Within r²SCAN, B20 OsSi is found to have a Poisson's ratio (Voigt–Reuss–Hill average) of 0.332.
Within PBE, CsBaI3 (Pm-3m) is found to have a Poisson's ratio (Voigt–Reuss–Hill average) of 0.326, a longitudinal sound speed in the polycrystalline material of 2.223 km/s, a v_t (polycrystal) of 1.129 km/s and a θ_D from the mean sound velocity of 94.89 K.
Within TPSS, zinc-blende InP is found to have a Poisson's ratio (Voigt–Reuss–Hill average) of 0.281, a theoretical Vickers hardness (H_v, empirical model) of 4.644 GPa, a longitudinal sound speed in the polycrystalline material of 4.689 km/s, a v_t (polycrystal) of 2.587 km/s and a θ_D from the mean sound velocity of 288.5 K. Experiment gives InP (F-43m) a Poisson's ratio of 0.36, a Knoop hardness of 5.4 GPa, a longitudinal speed of sound of 5.13 km/s, a transverse speed of sound of 3.1 km/s and a Debye temperature of 321 K (zincblende, 300 K).
Within AM05, Heusler Ru2HfSn (Fm-3m) is found to have a Poisson's ratio (Voigt–Reuss–Hill average) of 0.265, a longitudinal sound speed in the polycrystalline material of 5.462 km/s, a v_t (polycrystal) of 3.088 km/s and a θ_D from the mean sound velocity of 403.9 K.
antifluorite Mg2Pb was studied in r2SCAN+D3(BJ), where its Poisson's ratio (Voigt–Reuss–Hill average) equals 0.203, its longitudinal sound speed in the polycrystalline material equals 4.035 km/s, its v_t (polycrystal) equals 2.465 km/s and its θ_D from the mean sound velocity equals 273.6 K. Experimentally, it has a Poisson's ratio of 0.21 and a Debye temperature of 274 K.
zinc-blende GaN (F-43m) was studied in PBEsol, where its Poisson's ratio (Voigt–Reuss–Hill average) equals 0.264, its theoretical Vickers hardness (H_v, empirical model) equals 15.66 GPa, its longitudinal sound speed in the polycrystalline material equals 7.327 km/s, its v_t (polycrystal) equals 4.152 km/s and its θ_D from the mean sound velocity equals 608.0 K. Experiment gives GaN (F-43m) a Knoop hardness of 1830 kgf/mm² (zincblende). Experiment gives GaN (P63mc) a Poisson's ratio of 0.183 (298 K), a longitudinal speed of sound of 7.8 km/s (from the single-crystal elastic constants) and a transverse speed of sound of 4.44 km/s (from the single-crystal elastic constants). Experiment gives GaN (wurtzite, P63mc) a Debye temperature of 600 K.
antifluorite K2Te was studied in r2SCAN+D4, where its Poisson's ratio (Voigt–Reuss–Hill average) equals 0.296, its longitudinal sound speed in the polycrystalline material equals 3.108 km/s, its v_t (polycrystal) equals 1.672 km/s and its θ_D from the mean sound velocity equals 156.0 K.
cubic Ga3YN4 (P-43m, No. 215) was studied in PBEsol, where its Poisson's ratio (Voigt–Reuss–Hill average) equals 0.342, its longitudinal sound speed in the polycrystalline material equals 6.380 km/s, its v_t (polycrystal) equals 3.126 km/s and its θ_D from the mean sound velocity equals 446.2 K.